First-principles data

Measurements on unstrained SiO2 (C2221) find a volume of 15.08 Å³/atom (diffraction). Within PBE, orthorhombic tridymite (SiO2) [C2221] (+1% uniaxial strain along [100]) is found to have a volume of 15.9 Å³/atom.
Al2Ga2PAs3 [R3m, rhombohedral] was studied in PBEsol, where its hole mass (harmonic mean over directions) equals 0.168 m_e.
Within PBE, La2Cu2Mg [P4/mbm] is found to have a density of states within about 0.2 eV of the Fermi level of 0.977 states/eV per atom.
Ta3CP2 [R32, rhombohedral] was studied in PET-OMat-S (machine-learned potential), where its shear modulus (Hill average) equals 106.4 GPa, its Young's modulus (Hill average) equals 275.1 GPa, its elastic constant C11 equals 326.2 GPa, its elastic constant C12 equals 144.5 GPa, its elastic constant C13 equals 165.6 GPa and its elastic constant C33 equals 404.9 GPa.
Within PBEsol, SnGe [R-3m] (+3% biaxial strain in the (0001) plane) is found to have a volume of 29.9 Å³/atom.
Al3InAs4 [P-43m, cubic] was studied in HSE06, where its calculated smallest direct gap equals 2.115 eV.
Within PET-MAD-S 1.6 (machine-learned potential), AlBN2 [R3m, rhombohedral] is found to have a lowest optical phonon at the zone centre (negative if imaginary) of 320.3 cm⁻¹.
Within revPBE, Mg2Cd3ZnTe6 [C222, orthorhombic] (+1% uniaxial strain along [100], other dimensions held) is found to have a calculated smallest direct gap of 1.341 eV.
Within SevenNet-0 (machine-learned potential), PbCdTe2 [I4/mcm, tetragonal] (at 1.5 GPa) is found to have a volume of 30.3 Å³/atom.
A sheet of GeSnSe4 (on the lattice of HfSnSe4) was studied in PBEsol, where its mean distance to the nearest neighbour equals 2.619 Å, its height between the outermost atoms equals 3.079 Å and its mean distance from the Ge site to its 6 nearest neighbours equals 2.602 Å.
Sn2GeSi2 [Imm2, orthorhombic] was studied in GFN1-xTB (tight binding), where its volume equals 26.4 Å³/atom.
Experiment gives NiSi2 (Fm-3m) a volume of 13.17 Å³/atom (diffraction). Within PBE, fluorite-type NiSi2 is found to have a volume of 13.4 Å³/atom.
Within PBE+D3(BJ), InGa3Se4 [P3m1, trigonal] (+2.4% uniaxial strain along [11-20]) is found to have a mean transverse strain of -0.612 %.
Within LDA, Si4GeSn3 [Cm, monoclinic] is found to have a lowest optical phonon at the zone centre (negative if imaginary) of 33.49 cm⁻¹.
Within PBEsol, In3Al2P3As2 [Imm2, orthorhombic] is found to have a volume of 24.3 Å³/atom.
PtSnV2Se8 [P3m1, trigonal] was studied in LDA, where its calculated band gap equals 0.00 eV.
Cd5Hg3Te8 [Pm, monoclinic] (+1.5% biaxial strain in the (010) plane) was studied in LDA, where its longest distance from Hg to its first shell of neighbours equals 2.814 Å and its strain normal to the (010) plane equals -1.532 %.
ZrTa3Si2 [Pmc2_1, orthorhombic] (+1.5% biaxial strain in the (001) plane) was studied in PET-MAD-S 1.6 (machine-learned potential), where its volume equals 17.1 Å³/atom.
Within PBE, HfTiN2 [P-6m2, hexagonal] (on the lattice of HfZrN2) is found to have a density of states within about 0.2 eV of the Fermi level of 0.329 states/eV per atom.
Within PBEsol, Zn2SnO4 [I-42d, tetragonal] is found to have a formation energy of -1.48 eV/atom.
Within r2SCAN, HfNb2CN2 [P3m1, trigonal] is found to have a density of states within about 0.2 eV of the Fermi level of 0.413 states/eV per atom.
Within LDA, Lu2Zn17 [R-3m, rhombohedral] is found to have a calculated band gap of 0.00 eV.
SnCd3Se2Te2 [P4mm] was studied in PET-OMat-S (machine-learned potential) (remark: doubtful: it includes the strain energy of another functional's geometry), where its formation energy equals -0.36 eV/atom.
Within MACE-MPA-0 (machine-learned potential), CaLaFe2O6 [Fm-3m, cubic] (remark: without LO-TO splitting) is found to have a highest zone-center phonon of 487 cm-1.
TaVCo2 [P4/mmm, tetragonal] was studied in PBE, where its density of states within about 0.2 eV of the Fermi level equals 0.952 states/eV per atom, its mean Fermi velocity equals 2.609 10⁵ m/s, its spin polarisation near the Fermi level equals 31.56 % and its largest spin moment on one atom equals 0.377 μB.
Rb3V2O2F7 [C2/c] was studied in PBE+U, where its lattice constant a equals 6.168 Å, its lattice constant b equals 10.64 Å, its lattice constant c equals 15.05 Å and its β of the conventional cell equals 90.70 °.
Within PBEsol, Ge2Sb2Te5 [Cm] (+3% biaxial strain in the (001) plane) is found to have a volume of 31.2 Å³/atom.
Experimentally, TlGaTe2 (I4/mcm) has a band gap of 0.84 eV (thermal gap from electrical transport). TlGaTe2 [P4/mmm] was studied in PBEsol, where its calculated band gap equals 0.00 eV.
Within r2SCAN, NaAuC2N2 [R-3, rhombohedral] is found to have a volume of 17.3 Å³/atom.
Within PET-OMat-S (machine-learned potential), W3MoSe8 [P6_3/mmc, hexagonal] (remark: doubtful: it includes the strain energy of another functional's geometry) is found to have an energy relative to the Pmm2 order of 0.140 meV/atom.
Au3AgIn [P3m1] (+1% biaxial strain in the (0001) plane) was studied in LDA, where its lattice constant a equals 4.521 Å, its lattice constant c equals 5.506 Å, its density equals 13.87 g/cm³, its mean distance to the nearest neighbour equals 2.700 Å, its shortest distance from Au to its first shell of neighbours equals 2.670 Å and its longest distance from Au to its first shell of neighbours equals 3.171 Å.
When CrF2 (P21/c) is measured, the ordered moment is 3.6 μB (for Cr, give or take 0.2, at 1.9 K, by neutron diffraction, on a powder). CrF2 [P2_1/c, monoclinic] (+2.25% uniaxial strain along [100]) was studied in PBEsol+U, where its hole mass (harmonic mean over directions) equals 3.383 m_e and its largest spin moment on one atom equals 3.860 μB.